First-principles data

Mo2ZnC [R3m] by DFT-PBEsol => calculated band gap 0.0 eV
C15 LuNi2 by DFT-PBEsol (remark: doubtful) => near-Fermi-level density of states (DOS, window half-width ≈ 0.2 eV) 0.627 states/eV per atom, second-order elastic constant C11 208.9 GPa, second-order elastic constant C12 115.8 GPa, second-order elastic constant C44 76.36 GPa
NSc2Te [P4/mmm] by PET-OMAD-S (machine-learned potential) => formation energy -0.7 eV atom⁻¹
C6H14S5 [C2], at 3 GPa by rVV10 => electron effective mass 1.05 m0
Ba2O6SZn [R-3m] by DFT-HSE06 => calculated band gap 3.6 eV
ordered HgTe0.5S0.5 [P1], +3.6% uniaxial strain along [100] by DFT-HSE06 => calculated smallest valence-to-conduction band gap at the same k-point 1.468 eV
Zr2SnSe6 [C2/m] by BEEF-vdW (remark: doubtful) => electron effective mass 0.61 m0
SrTl2As2 [R-3m] by DFT-HSE06 (remark: doubtful: it includes the strain energy of another functional's geometry) => formation energy -0.5 eV atom⁻¹
ordered LaNi2Ga0.5Al1.5 [P-4m2] by DFT-PBEsol => lowest zone-center optical phonon frequency (negative if imaginary) -27.10 cm⁻¹
Li5Pt [C2/m] by SevenNet-0 (machine-learned potential) => compression modulus 25 GPa
ordered In0.6Ga0.4P0.4As0.6 [Imm2], -1.2% biaxial strain in the (010) plane by DFT-HSE06 => calculated band gap 1.0 eV
ordered K2MgSn0.5Si0.5 [Amm2] by DFT-r2SCAN => ρ 1.983 g/cm^3, average nearest-neighbour interatomic distance 3.140 angstrom, cell parameter a 6.388 angstrom, b lattice parameter 10.81 angstrom, unit-cell parameter c 8.528 angstrom, ⟨d_NN⟩ (K site, 15-fold coordination) 4.011 angstrom
Y2Pt2In [Immm] by PET-OMat-S (machine-learned potential) (remark: without LO-TO splitting) => highest phonon wavenumber at q = 0 (without LO–TO splitting) 176 cm⁻¹
Au8Rh [I4/mmm] by PET-OMat-S (machine-learned potential) => Hill shear modulus 17.39 GPa, VRH-averaged elastic modulus E 50.16 GPa, second-order elastic constant C11 174.9 GPa, second-order elastic constant C12 121.2 GPa, second-order elastic constant C13 139.5 GPa, second-order elastic constant C33 155.8 GPa
Cu2HgSeSiTe3 [Cc] by PET-MAD-S 1.6 (machine-learned potential) => formation energy -0.1 eV atom⁻¹
Br6NiSr [R-3] by DFT-HSE06 (remark: doubtful: two programs disagree under PBEsol) => Poisson's ratio (Hill) 0.337, aggregate compressional wave velocity V_P 2.663 km s⁻¹, shear sound speed (polycrystalline) 1.321 km s⁻¹, elastic Debye temperature θ_D 142.2 K
ordered K2CuP0.5Sb0.5 [Amm2] by DFT-PBEsol => formation energy -0.3 eV atom⁻¹
Ba2Br6KTl [R3] by DFT-r2SCAN => electron effective mass 1.25 m0
SrNiAgSi [R3m] by DFT (LDA) => near-Fermi-level density of states (DOS, window half-width ≈ 0.2 eV) 0.498 states/eV per atom, mean magnitude of the group velocity on the Fermi surface 5.549 10⁵ m/s
BiGe2ScTe5 [P3m1], -3% biaxial strain in the (0001) plane by TASK => hole effective mass (harmonic mean over directions) 0.138 m0
Cu2SiSe3 [Cm], Cm order by DFT-r2SCAN => near-Fermi-level density of states (DOS, window half-width ≈ 0.4 eV) 0.253 states/eV per atom, energy relative to the ordered Cc structure 103.6 meV/atom
Al4CCl6O [R3m], at 1 GPa by DD-r2SCANH => calculated smallest valence-to-conduction band gap at the same k-point 4.497 eV
Cd5HgO6 [C2/m], +0.8% biaxial strain in the (001) plane by SevenNet-0 (machine-learned potential) => mean atomic volume 14 A^3/atom
CoNi5Si3 [I-4m2] by DFT-PBEsol => formation energy -0.4 eV atom⁻¹
Mo2FeTe4 [P-1] by DFT-HSE06 => calculated smallest valence-to-conduction band gap at the same k-point 0.591 eV
C6Mo2Si3V [P3m1] by DFT-PBEsol => formation energy 0.1 eV atom⁻¹
Co3Mn [P63/mmc], +2% biaxial strain in the (0001) plane by DFT-r2SCAN => net spin moment 2.3 Bohr magnetons per atom; vs lab value: unstrained Co0.75Mn0.25 (alloy, Fm-3m): saturation moment per atom = 0.5 μB (magnetisation)
BrF6K [R-3m] by DFT-HSE06 => calculated band gap 5.0 eV
C15 Co2Nb [Fd-3m], -1.2% uniaxial strain along [111] by PET-MAD-S 1.6 (machine-learned potential) => total energy per atom referenced to zero strain 1.721 meV/atom, uniaxial stress (+ tensile, − compressive) -3.794 GPa
Al2O6PtSn [R3] by MACE-MPA-0 (machine-learned potential) => compression modulus 161 GPa
MoNbSeTe3 [P3m1] by optB86b-vdW => net spin moment 0.1 Bohr magnetons per atom
CuMo [Pmma] by DFT-PBEsol => formation energy 0.2 eV atom⁻¹